According to HSEsol, hexagonal FeInO3 has a formation energy per atom of -1.7 eV per atom. At the B3LYP level, Zn16Ga8PO16N7 (Pm) shows a formation energy per atom of -1.2 eV per atom. At the HSE06 level, CuBe2GaTe4 (I-42m) shows a formation energy per atom of -0.4 eV per atom. According to r²SCAN+rVV10, Pd4H3 (R-3m) has a formation energy per atom of -0.1 eV per atom. At the r²SCAN+rVV10 level, TlSnS3 (P-1) shows a formation energy per atom of -0.4 eV per atom. At the r²SCAN+rVV10 level, Zr5Sn3 (P63/mcm) shows a formation energy per atom of -0.7 eV per atom. Experimentally, it has a formation enthalpy of -0.7379 eV/atom (direct synthesis calorimetry). At the r2SCAN level, TlAc3O6 (Cmc21) shows a formation energy per atom of -2.9 eV per atom. At the r²SCAN+U level, Mn3Ga2Si3O12 (Ia-3d) shows a formation energy per atom of -2.6 eV per atom. According to r2SCAN, DyNi4As2 (P42/mnm) has a formation energy per atom of -0.7 eV per atom. According to r²SCAN+rVV10, CuGePS (R3m) has a formation energy per atom of -0.3 eV per atom. At the r2SCAN level, Sc2Ni5B4 (C2/m) shows a formation energy per atom of -0.5 eV per atom. According to r2SCAN, Pd3AuSn2 (P-3m1) has a formation energy per atom of -0.4 eV per atom. At the r2SCAN level, Sr2CuSn6 (Amm2) shows a formation energy per atom of -0.4 eV per atom. At the r2SCAN level, vanadium digermanide (P6222) shows a formation energy per atom of -0.1 eV per atom. According to r2SCAN, niobium monophosphide (Fm-3m) has a formation energy per atom of -0.7 eV per atom. According to r2SCAN, delafossite copper aluminum dioxide (R-3m) has a formation energy per atom of -2.3 eV per atom. According to r²SCAN+U, Mn16O31Cl (Fmm2) has a formation energy per atom of -1.8 eV per atom. According to r2SCAN, beta′-MoO3 (P21/c) has a formation energy per atom of -2.1 eV per atom. When MoO3 (orthorhombic MoO3 type, Pnma) is measured, the formation enthalpy is -180.3 kcal/mol (298 K). According to r2SCAN, Y3CuO6 (P-1) has a formation energy per atom of -3.1 eV per atom. According to r2SCAN, KNaBi2Ti4O12 (Amm2) has a formation energy per atom of -2.7 eV per atom. At the r2SCAN level, Zn2SnSe4 (I-4) shows a formation energy per atom of -0.6 eV per atom. At the r²SCAN+rVV10 level, SrSn3Se4 (R3m) shows a formation energy per atom of -0.9 eV per atom. At the r²SCAN+rVV10 level, Rb2CrO4 (Pnma) shows a formation energy per atom of -2.2 eV per atom. In experiments on it, the formation enthalpy is -1411 kJ/mol (orthorhombic, 298 K). At the r²SCAN+U level, FeGa2(PO4)3 (C2) shows a formation energy per atom of -2.3 eV per atom. According to r²SCAN+rVV10, Li2InBi (Fm-3m) has a formation energy per atom of -0.4 eV per atom. At the r2SCAN level, Co4AlSi3 (R3) shows a formation energy per atom of -0.5 eV per atom. According to r2SCAN, Hf2TiN2 (P63mc) has a formation energy per atom of -1.5 eV per atom. According to r²SCAN+rVV10, CsZnScS3 (Cmcm) has a formation energy per atom of -1.7 eV per atom. At the r²SCAN+rVV10 level, V2Ru (I4/mmm) shows a formation energy per atom of -0.4 eV per atom. According to r2SCAN, MgHf23N12 (Pmm2) has a formation energy per atom of -1.3 eV per atom. At the r2SCAN level, Lu16Bi15AuO48 (R3) shows a formation energy per atom of -2.5 eV per atom. At the r2SCAN level, NaYIrO4 (Amm2) shows a formation energy per atom of -2.1 eV per atom.